crystal, space group, case, functional, remark, result, observed
Zn2SeTe, "P3m1, trigonal", +4.5% shear strain between [1-100] and [0001], MACE-MPA-0 (machine-learned potential), -, energy difference ΔE with respect to the unstrained lattice 3.007 meV per atom; shear stress 0.791 GPa, -
C, "R-3m, rhombohedral", +1% uniaxial strain along [1-100], GFN1-xTB (tight binding), -, energy difference ΔE with respect to the unstrained lattice 2.817 meV per atom; uniaxial stress (tension positive) 10.35 GPa, -
Zn2SSe, "P63mc, hexagonal", +3% biaxial strain in the (0001) plane, PET-OMat-S (machine-learned potential), -, mean atomic volume 22.9 Å^3/atom, -
Pd4Sr2As2SbP, "P4mm, tetragonal", +0.8% biaxial strain in the (100) plane, r2SCAN, -, c 10.59 angstrom; density ρ 7.327 g/cc; mean nearest-neighbor separation 2.685 angstrom; smallest first-neighbour distance of antimony 2.661 angstrom; longest Sb–neighbour distance in the first coordination sphere 2.760 angstrom; εzz (z normal to the (100) plane) -0.622 %, -
cubic SnP, -, -, PBE, -, average DOS within approximately ±0.2 eV of the Fermi level 0.321 states/eV per atom; average Fermi velocity 13.85 10⁵ m/s, -
Si5GeP8, "Pm, monoclinic", -3% biaxial strain in the (010) plane, PBE+D3, -, average DOS within approximately ±0.4 eV of the Fermi level 0.110 states/eV per atom, -
TiSSe, -, two-dimensional (2D) nanosheet, LDA, -, mean nearest-neighbor separation 2.415 angstrom; z_max − z_min of the atomic positions 3.135 angstrom; a-axis length 3.364 angstrom; lattice constant b 17.54 angstrom; average of the 6 shortest interatomic distances from the Ti site 2.448 angstrom, -
Bi2Al4O9, Pbam, -1.5% biaxial strain in the (001) plane, PBEsol, -, longest O–neighbour distance in the first coordination sphere 2.170 angstrom; εzz (z normal to the (001) plane) 0.860 %, -
BaNCTeCl, "P21/m, monoclinic", +2.4% biaxial strain in the (100) plane, PBE, -, computed minimum direct band gap 2.893 eV, -
SrCo2As2, I4/mmm, -, PBEsol, -, a-axis length 3.911 angstrom; c 11.47 angstrom; density ρ 6.723 g/cc; mean nearest-neighbor separation 2.488 angstrom; smallest first-neighbour distance of cobalt 2.305 angstrom; longest Co–neighbour distance in the first coordination sphere 2.305 angstrom, "a = 3.955 Å (single crystal, single-crystal XRD)"
NbPt3, Pm-3m, -, r2SCAN, -, computed band gap 0.00 eV, -
cubic SrTiO3, Pm-3m, +1.6% biaxial strain in the (001) plane, rigid-ion Morse (force field), -, "energy difference ΔE with respect to the unstrained lattice 4.699 meV per atom; average in-plane normal stress (+ tensile, − compressive) 3.800 GPa", -
Ag2ZnSnO4, P-3m1, -, MACE-MPA-0 (machine-learned potential), -, VRH shear modulus G 18.40 GPa; Young's modulus (Voigt–Reuss–Hill average) 51.88 GPa; elastic tensor component C11 130.2 GPa; elastic tensor component C12 61.52 GPa; elastic tensor component C13 75.23 GPa; elastic tensor component C33 204.4 GPa, -
ZnTe, F-43m, -, PET-MAD-S 1.6+D3(BJ) (machine-learned potential), -, VRH shear modulus G 24.40 GPa; Young's modulus (Voigt–Reuss–Hill average) 62.98 GPa; elastic tensor component C11 70.84 GPa; elastic tensor component C12 39.66 GPa; elastic tensor component C44 32.96 GPa, "shear modulus = 23.5 GPa, Young's modulus = 61.3 GPa (bulk sample, nanoindentation), C11 = 71.3 GPa (300 K), C12 = 40.7 GPa (300 K), C44 = 31.2 GPa (cubic)"
Heusler MnNi2Sb, Fm-3m, -, SevenNet-l3i5 (machine-learned potential), -, mean atomic volume 13.9 Å^3/atom, volume = 13.50 Å³/atom (diffraction)
Zn2CdPAs, "P4mm, tetragonal", on the lattice of PbZn2PAs, LDA, -, average DOS within approximately ±0.2 eV of the Fermi level 0.289 states/eV per atom, -
Al7Cd, "P4/mmm, tetragonal", -, r2SCAN, -, average DOS within approximately ±0.2 eV of the Fermi level 0.381 states/eV per atom, -
SnSSe, -, "two-dimensional (2D) nanosheet, +1.2% uniaxial strain along a shortest lattice vector", PBEsol, doubtful, IP 6.30 eV, -
InAg, "Imma, orthorhombic", -, vdW-DF-C09, -, computed band gap 0.00 eV, -
Fe9Y4Si5, "R3m, rhombohedral", -, PBE, -, mean atomic volume 14.7 Å^3/atom, -
CoPSe3, "R-3, rhombohedral", -, r2SCAN, -, average DOS within approximately ±0.2 eV of the Fermi level 0.355 states/eV per atom, -
GaAlP2, P-4m2, +0.75% uniaxial strain along [100], PBE, -, frequency of the lowest Γ-point optical mode (negative values denote imaginary frequencies) 123.2 cm-1, -
CoBN2, "P-3m1, trigonal", at 8 GPa, rev-vdW-DF2, -, a-axis length 2.569 angstrom; c 12.05 angstrom; density ρ 4.714 g/cc; mean nearest-neighbor separation 1.610 angstrom; average of the 3 shortest interatomic distances from the Co site 1.736 angstrom, -
BaCsSb4, "Pm, monoclinic", +0.5% biaxial strain in the (100) plane, PBE, -, computed band gap 0.00 eV, -